First-principles data

crystal	space group	theory	atomic volume [Å³ per atom]	measured
cubic perovskite AlLaO₃	-	DFT-r2SCAN	10.8	volume 11.11 Å³/atom (diffraction)
tetragonal AgCu₂Pt	P4/mmm	EAM (force field)	13.7	-